Calculated properties

Within PW91+U, SrCo2O3 (Cmmm, no. 65) (in the ferromagnetic phase) is found to have a density of states within about 0.4 eV of the Fermi energy of 0.447 states/eV per atom, a spin polarisation of the electronic states near the Fermi level of -63.82 % and a maximum local spin moment of 2.473 μB.
Within RPBE, Ba2FeNbO6 (P4/mmm, no. 123) (P4/mmm atomic arrangement with 67% mixed pairs) is found to have a density of states within about 0.4 eV of the Fermi energy of 0.144 states/eV per atom, a spin polarisation of the electronic states near the Fermi level of -32.43 %, a maximum local spin moment of 3.946 μB and a ΔE relative to the P4/mmm ordered structure (33% unlike pairs) of -3.092 meV atom⁻¹.
Within rev-vdW-DF2, TaSiC2 (Pm, no. 6) is found to have a density of states within about 0.4 eV of the Fermi energy of 0.341 states/eV per atom.
Within optB88-vdW, HfTeSe (P-3m1, no. 164) (+2.25% [1-100]/[11-20] shear strain) is found to have a density of states within about 0.4 eV of the Fermi energy of 0.172 states/eV per atom, an E_strained − E_unstrained of 1.715 meV atom⁻¹ and a shear component of the stress tensor of 0.866 GPa.
Within DFT (r2SCAN), Ta2NbN3 (P3, no. 143) (-2.4% [11-20] uniaxial strain) (remark: doubtful: the average over energy may be far from the value at the Fermi level itself, and can even change the other way) is found to have a density of states within about 0.4 eV of the Fermi energy of 0.111 states/eV per atom.
Within DFT-PBEsol, NbC (P6_3mc, no. 186) is found to have a density of states within about 0.4 eV of the Fermi energy of 0.499 states/eV per atom.
Within DFT-PBE, ZrFe6Ga6 (Immm) is found to have a density of states within about 0.4 eV of the Fermi energy of 0.585 states/eV per atom, a spin polarisation of the electronic states near the Fermi level of -26.62 % and a maximum local spin moment of 1.814 μB.
Mn2PtPd (Pmmm) was studied in DFT-PBE, where its density of states within about 0.4 eV of the Fermi energy equals 0.500 states/eV per atom and its maximum local spin moment equals 3.713 μB. As measured, Mn2PtPd (L1_0 (CuAu-I type), Pt/Pd disordered, P4/mmm) has an ordered moment of 4.093 μB (for Mn, 296 K, neutron powder diffraction).
Pd8Ge3Si (Pmm2, no. 25) (at 4 GPa) was studied in LAK, where its density of states within about 0.4 eV of the Fermi energy equals 0.397 states/eV per atom.
HfZr3N4 (C2/m, no. 12) (+2.4% [100] uniaxial strain) was studied in DFT-PBEsol, where its density of states within about 0.4 eV of the Fermi energy equals 0.320 states/eV per atom, its E_strained − E_unstrained equals 6.864 meV atom⁻¹ and its uniaxial stress σ (positive in tension) equals 7.875 GPa.
Within DFT-PBEsol, Zr6CN5 (P-3m1) is found to have a density of states within about 0.4 eV of the Fermi energy of 0.309 states/eV per atom.
Hf3ZrMoWN6 (R3, no. 146) (+2.4% biaxial strain parallel to (0001), zero out-of-plane strain) was studied in DFT (r2SCAN), where its density of states within about 0.4 eV of the Fermi energy equals 0.432 states/eV per atom, its E_strained − E_unstrained equals 23.36 meV atom⁻¹ and its mean in-plane normal stress in the tension-positive convention equals 12.87 GPa.
Ti3NbCo12 (Cmmm) (-0.75% biaxial strain in the (010) plane) was studied in DFT (LDA), where its density of states within about 0.4 eV of the Fermi energy equals 1.282 states/eV per atom.
SnGeSb4Te8 (C2/m) (-2.4% biaxial strain in the (100) plane, other dimensions held) was studied in DFT (LDA), where its density of states within about 0.4 eV of the Fermi energy equals 0.427 states/eV per atom.
Within DFT-PBE, NiAs-type MnTe (remark: not the ground state) is found to have a density of states within about 0.4 eV of the Fermi energy of 0.765 states/eV per atom, a spin polarisation of the electronic states near the Fermi level of -15.16 % and a maximum local spin moment of 3.785 μB. In experiments on MnTe (P63/mmc), the ordered moment is 5 μB (NiAs type, for Mn).
Within DFT-PBE, Zr3Nb3CN5 (Cm) is found to have a density of states within about 0.4 eV of the Fermi energy of 0.355 states/eV per atom.